Calculated properties

Q: What does PET-OMat-S (machine-learned potential) give for NiCoHfSi<sub>2</sub> (space group I-4m2, #119)?
A: The volume is 13.4 A^3/atom.

Q: What does PBE+D4 give for Ba<sub>2</sub>H<sub>3</sub>NO<sub>6</sub> (space group P-62m, #189) (uniaxial strain ∥ [0001]: +1%)?
A: The strain energy is 0.346 meV per atom and the uniaxial normal stress (compression negative) is 0.801 GPa.

Task: estimate the PET-OMat-S (machine-learned potential) result for Sn<sub>2</sub>Cu<sub>3</sub>La (space group P6/mmm, #191) (remark: without LO-TO splitting).
Answer: maximum zone-center phonon frequency (no LO-TO splitting) 213 cm^-1

Q: What does GW (G₀W₀@PBEsol) give for ZnPt<sub>3</sub>O<sub>6</sub> (space group Cmmm, #65)?
A: The theoretical band gap is 0.97 eV.

Q: What does LDA give for TiZrHf<sub>2</sub>O<sub>8</sub> (space group P-4m2, #115) (+2.4% (001) biaxial strain)?
A: The strain energy is 13.47 meV per atom and the average in-plane stress (tensile positive) is 7.096 GPa.

Q: What does r2SCAN give for Sn4Se5S3 (space group Cm) (+1% biaxial strain in the (010) plane) (remark: doubtful)?
A: The hole effective mass m<sub>h</sub>* harmonically averaged over directions is 0.676 m0.

Q: What does HSE06@PBE give for SnGeSb<sub>4</sub>S<sub>8</sub> (space group C2/m, #12)?
A: The theoretical minimum vertical band gap is 0.782 eV.

Task: estimate the r2SCAN+D3(BJ) result for AlCdS<sub>2</sub>Cl (space group P2/m, #10) (pressurized to 3 GPa).
Answer: electron effective mass 0.31 m0

Task: estimate the PBE result for MoWTa (space group Fmm2, #42).
Answer: volume 16.6 A^3/atom

Measurements on unstrained ZnTe (F-43m) find a volume of 28.22 Å³/atom (diffraction).
Q: What does MACE-MPA-0 (machine-learned potential) give for cubic zinc telluride (+0.75% (001) biaxial strain)?
A: The volume is 30.0 A^3/atom.

Task: estimate the PBEsol result for PdPt5Ge3 (space group Amm2).
Answer: cell parameter a 3.448 Å, b 11.75 Å, cell length c 6.710 Å, volumetric mass density 15.88 g cm⁻³, avg. NN distance r<sub>NN</sub> 2.498 Å and min. Ge–1NN distance 2.443 Å

Q: What does rev-vdW-DF2 give for NiIrGeSi (space group Pm, #6) (-1.5% (001) biaxial strain)?
A: The DOS within ~0.2 eV of E<sub>F</sub> is 0.354 states/eV per atom, the strain energy is 5.608 meV per atom and the average in-plane stress (tensile positive) is -4.252 GPa.